DFT results

As measured, AgZn (Pm-3m) has a Debye temperature of 217 K (from the low-temperature heat capacity, on a polycrystal). When AgZn in #187 is calculated with PBEsol, the polycrystalline longitudinal elastic wave velocity vl is 4.090 km s⁻¹, the isotropic aggregate VS is 1.951 km s⁻¹ and the elastic-constant Debye temperature TD is 262.6 K.
We ran GFN1-xTB (tight binding) on Si2CGe in #156 (+1.6% biaxial strain in the (11-20) plane) and found that its computed VBM–CBM gap is 0.00 eV.
We ran PBEsol on ordered IrSi0.25Ge0.75 in #146 and found that its elastic stiffness c44 is 70.94 GPa, its Voigt-Reuss-Hill Poisson ratio ν_VRH is 0.375, its polycrystalline longitudinal elastic wave velocity vl is 4.672 km s⁻¹, its isotropic aggregate VS is 2.091 km s⁻¹ and its elastic-constant Debye temperature TD is 290.8 K.
When KSn2BiF2 in P-6m2 (at 2 GPa) is calculated with LAK, the density of states within about 0.2 eV of the Fermi energy is 0.324 states/eV per atom.
We ran r2SCAN on ordered Mg0.5Zn0.5O in #26 (+3% uniaxial strain along [100]) (remark: without LO-TO splitting) and found that its highest phonon wavenumber at q = 0 (without LO–TO splitting) is 553 cm-1.
We ran SevenNet-l3i5 (machine-learned potential) on Nb7CrN8 in #164 and found that its formation enthalpy is -0.80 eV atom⁻¹.
When Ba2TiSnO6 in #123 (at 4 GPa) is calculated with PBEsol, the lattice parameter along the a axis is 5.680 Å, the c is 4.036 Å, the volumetric mass density is 6.852 g/cc, the average nearest-neighbour interatomic distance is 2.150 Å and the avg. NN distance at the Ba site (12 neighbors) is 2.845 Å.
When SnGeSi2O8 in Imm2 (+2% biaxial strain in the (010) plane, other dimensions held) is calculated with HSE06, the computed direct band gap is 3.918 eV.
When MnFeCo3Ni3 in #99 is calculated with PBE, the average volume per atom is 11.3 A^3/atom.
We ran PBE on Mg2ZnO3 in #71 (+1% biaxial strain in the (010) plane) and found that its average volume per atom is 9.9 A^3/atom.
When GeHf2O6 in #21 is calculated with PBE, the electron band mass is 0.63 mₑ.
We ran r2SCAN on ordered PtGe0.125Si0.875 in #6 (-0.75% biaxial strain in the (010) plane) and found that its lattice parameter along the a axis is 5.606 Å, its lattice parameter b is 3.643 Å, its c is 11.89 Å, its volumetric mass density is 12.52 g/cc, its average nearest-neighbour interatomic distance is 2.418 Å and its minimum first-shell distance around Pt is 2.394 Å.
Measurements on RbC8 (Fddd) find a band gap of 0 eV (a metal, no gap). We ran RPBE on rubidium-intercalated graphite (RbC8) and found that its computed VBM–CBM gap is 0.00 eV.
When a two-dimensional (2D) nanosheet of CPH6F is calculated with PBE+D3 (remark: doubtful), the valence band maximum below the vacuum level is 6.64 eV.
We ran PBE+D3(BJ) on V3ReS6Se2 in #156 and found that its average volume per atom is 16.9 A^3/atom.
Measurements on unstrained AgCuS (room-temperature orthorhombic (beta), Cmc21) find a band gap of 0.9 eV (optical diffuse reflectance). When AgCuS in #63 (+2.4% uniaxial strain along [100]) is calculated with HSEsol, the computed direct band gap is 1.362 eV.
When Bi4SSe3I4 in #6 is calculated with PET-MAD-S 1.6+D3(BJ) (machine-learned potential) (remark: without LO-TO splitting), the highest phonon wavenumber at q = 0 (without LO–TO splitting) is 284 cm-1.
We ran PBEsol on TaSiC2 in P63mc (+3.6% biaxial strain in the (0001) plane) and found that its average volume per atom is 12.7 A^3/atom.
We ran r²SCAN+D3(BJ)-ATM on Na4CuPdF8 in #2 (-1.2% biaxial strain in the (001) plane) and found that its maximum spin magnetic moment on a single atom is 0.765 μ_B.
When Au5CuSn6 in P-3m1 (-1.6% biaxial strain in the (0001) plane) is calculated with r2SCAN, the strain component in the direction normal to (0001) is 1.202 %.
We ran MACE-MPA-0 (machine-learned potential) on Ag2Hg in #191 and found that its average volume per atom is 19.6 A^3/atom.
When ordered W0.5Mo0.5S0.25Se1.75 in #156 is calculated with r²SCAN+D3(BJ), the lattice parameter along the a axis is 3.283 Å, the c is 25.92 Å, the volumetric mass density is 7.856 g/cc and the average nearest-neighbour interatomic distance is 2.508 Å.
When AlBiO3 in #148 (+2.4% biaxial strain in the (0001) plane, other dimensions held) is calculated with MACE-MPA-0+D3(BJ) (machine-learned potential), the lowest zone-center optical phonon frequency (negative if imaginary) is 97.11 cm-1.
We ran MACE-MPA-0 (machine-learned potential) on MgCoO2 in #31 (remark: not the ground state) and found that its bulk modulus is 109 GPa.
When RbLaZr2O6 in Amm2 is calculated with HSE06@PBE, the computed direct band gap is 5.521 eV.
When ErNbInC in #186 is calculated with SevenNet-0 (machine-learned potential), the bulk modulus is 116 GPa.
When NbSb2 in #12 (-2.4% biaxial strain in the (010) plane) is calculated with PET-OMAD-S (machine-learned potential), the strain energy per atom is 16.22 meV atom⁻¹ and the average in-plane stress (σxx + σyy)/2 (tensile > 0) is -4.998 GPa.
When GdAgCu5 in #166 is calculated with PBE+U, the maximum spin magnetic moment on a single atom is 6.940 μ_B.
We ran r2SCAN on Ge9Si2C5 in Pm and found that its density of states within about 0.4 eV of the Fermi energy is 0.253 states/eV per atom.
When Ga4N3P in #44 is calculated with GFN1-xTB (tight binding), the average volume per atom is 15.4 A^3/atom.
When Ti3Nb2Al3 in P63/mcm (-0.75% biaxial strain in the (10-10) plane) is calculated with PBEsol, the density of states within about 0.4 eV of the Fermi energy is 0.874 states/eV per atom, the strain energy per atom is 1.221 meV atom⁻¹ and the average in-plane stress (σxx + σyy)/2 (tensile > 0) is -1.212 GPa.
As measured, ScS (Fm-3m) has a density of 3.59 g/cm³ (pycnometry) and a = 5.19 Å (NaCl type, 298 K). We ran PBE on rock-salt ScS in #225 and found that its volumetric mass density is 3.593 g/cc, its average nearest-neighbour interatomic distance is 2.611 Å, its lattice parameter along the a axis is 5.222 Å and its avg. NN distance at the S site (6 neighbors) is 2.611 Å.